Computed values

| Formula | Symmetry | Method | Remark | Volume [Å³/atom] | measured |
|---|---|---|---|---|---|
| CdAl5 | P2/m | PET-OMAD-S (machine-learned potential) | - | 17.2 | - |
| Fe3Co2 | R-3m | CHGNet 0.3.0 (machine-learned potential) | - | 11.4 | - |
| Mg2CdHgTe4 | Cm | PBE | - | 35.5 | - |
| Sb4Sn3Ge5 | P2 | PBEsol | - | 23.8 | - |
| BaAu2O4 | I41/a | PBE+D3 | - | 16.0 | volume = 15.14 Å³/atom (diffraction) |
| ordered W0.5Mo0.5 | #65 | r²SCAN | - | 15.8 | - |
| ordered LiMgAs0.25P0.75 | #215 | PBEsol | - | 18.1 | - |
| ZrWN2 | #174 | PBEsol | - | 11.4 | - |
| LuCoTeSe | #156 | LDA | - | 18.9 | - |
| altaite (lead telluride) | - | PET-MAD-S 1.6 (machine-learned potential) | - | 35.2 | volume = 33.90 Å³/atom (diffraction) |
| In5GaSb2As4 | #6 | MACE-MPA-0 (machine-learned potential) | - | 30.7 | - |
| Ga3Te2Se | #12 | r²SCAN+D3(BJ) | - | 28.9 | - |
| InAlSO2 | #1 | PBEsol | - | 16.2 | - |
| BeFeCo2 | #225 | rev-vdW-DF2 | - | 9.9 | - |
| ordered YGaAl0.5In0.5N3 | #1 | revPBE | - | 14.4 | - |
| GeSi3 | R3m | r²SCAN+rVV10 | - | 20.6 | - |
| Na8Ti3SnO12 | #5 | MACE-MPA-0 (machine-learned potential) | - | 11.7 | - |
| TaNb2C3 | #71 | PET-MAD-S 1.6 (machine-learned potential) | - | 11.3 | - |
| wurtzite zinc sulfide | - | PBEsol | - | 19.2 | volume = 19.81 Å³/atom (diffraction) |
| 2H-aluminum nitride | - | PBEsol | - | 10.5 | volume = 10.43 Å³/atom (diffraction) |
| Na3AsP2H18 | #164 | PET-OMat-S (machine-learned potential) | - | 9.3 | - |
| B4AlSb3As2 | #44 | PET-OMAD-S (machine-learned potential) | - | 17.8 | - |
| tetragonal ZrOS | P4/nmm | PBE | - | 13.9 | ZrOS (P213): volume = 15.40 Å³/atom (diffraction) |
| R8 tin | - | MACE-MPA-0 (machine-learned potential) | doubtful | 32.7 | Sn (I41/amd): volume = 27.06 Å³/atom (298 K, diffraction) |
| LiPd5PtCd | #123 | r²SCAN | - | 15.1 | - |
| YNi2Rh3 | #65 | PBEsol | - | 15.0 | - |
| HfSSe | #156 | PBE+D3(BJ) | - | 22.9 | - |
| InGaAsN | #25 | PBE | - | 19.9 | - |
| Al3Sb2P | #119 | PBE | - | 26.8 | - |
| AgCu4Al5 | #8 | PET-OMat-S (machine-learned potential) | - | 14.8 | - |
| TaNbCN | #160 | PBEsol | - | 10.8 | - |
| CuAu-ordered InGaSb2 | P-4m2 | r²SCAN+rVV10 | - | 31.6 | - |